β-As2Te3: calculated and measured properties

Bulk modulus: experiment: 37 GPa (295 K, synchrotron powder XRD in a diamond anvil cell) | calculated: r2SCAN+rVV10 34 GPa; r2SCAN+D4 31 GPa
Lattice constant c: experiment: 29.492 Å (300 K, powder diffraction) | calculated: r2SCAN+D3(BJ) 29.73 Å; r2SCAN+rVV10 29.83 Å; HSE06+D3 29.33 Å
Lattice constant a: experiment: 4.047 Å (300 K, powder diffraction) | calculated: HSE06+D3 4.023 Å; r2SCAN+rVV10 4.051 Å; r2SCAN+D3(BJ) 4.045 Å
Highest zone-center phonon (calculated without LO-TO splitting): experiment: 198.3 cm⁻¹ (powder, 295 K, Raman scattering) | calculated: HSE06+D3 226 cm⁻¹; r2SCAN+D3(BJ) 207.2 cm⁻¹; DFT (LDA) 195.4 cm⁻¹; r2SCAN+rVV10 206 cm⁻¹; PET-OMAD-S+D3(BJ) (machine-learned potential) 195.3 cm⁻¹; BEEF-vdW 192.6 cm⁻¹; CHGNet 0.3.0+D3(BJ) (machine-learned potential) 193.4 cm⁻¹; rVV10 183.2 cm⁻¹